Calculated properties

tungsten disulfide (WS2) (#194), 2D form, 2 layers
functional: PBE+D3(BJ)
EA: 3.92 eV
measured: WS2 (R3m): electron affinity 3.62 eV (film, 1 layer, inverse photoemission with UPS)

LiBeP (#129), (100) facet, 3.6 Å film
functional: PBE+D3(BJ)
EA: 2.26 eV

InGaSeTe, sheet
functional: revTPSS
remark: doubtful
EA: 4.48 eV

Sc2AlN3 (#164), (10-10) facet, 8.1 Å film
functional: DFT-LDA
EA: 3.32 eV

monoclinic zirconia, (001) facet, 5.2 Å film
functional: DFT (PBE)
EA: 3.09 eV
measured: ZrO2 (phase not stated): electron affinity 2.5 eV

cubic indium nitride, (110) facet, 10.6 Å film
functional: revPBE+D3(BJ)
EA: 4.58 eV
measured: InN (P63mc): electron affinity 5.8 eV (approximate)

corundum-type gallium oxide, (0001) facet, 6.8 Å film
functional: DFT-LDA
EA: 4.64 eV
measured: Ga2O3 (C2/m): electron affinity 4 eV (approximate)

magnesium tin nitride (MgSnN2) (#156), (11-20) facet, 6.9 Å film
functional: vdW-DF2
EA: 4.89 eV

cadmium antimonide (CdSb) (#61), (010) facet, 8.3 Å film
functional: DFT (PBEsol)
EA: 3.91 eV

PbSnI6 (#146), 2D form, 1 layer
functional: PBE+D3(BJ)
EA: 5.36 eV

sodium chloride (NaCl), (001) thin film, about 14 Å thick
functional: DFT (PBEsol)
EA: 1.68 eV

SnGeSi (C2/m), (100) surface, 6.2 Å film, hydrogen-capped
functional: r2SCAN meta-GGA
EA: 3.57 eV

InP, (110) film, about 8 Å thick, with N for the outermost P
functional: DFT-LDA
EA: 5.01 eV

W2MoS4Se2, neutral vacancy on the sulfur sublattice (V_S) (site 2 of 4) in a sheet, 27-atom cell
functional: DFT (PBEsol)
remark: doubtful
EA: 4.54 eV

Si3H, 2D form, with Br for the outermost H
functional: DFT (PBE)
EA: 4.41 eV

scacchite (MnCl2) (R-3m), sheet, 1 layer
functional: DFT (PBEsol)
remark: not the ground state
EA: 4.32 eV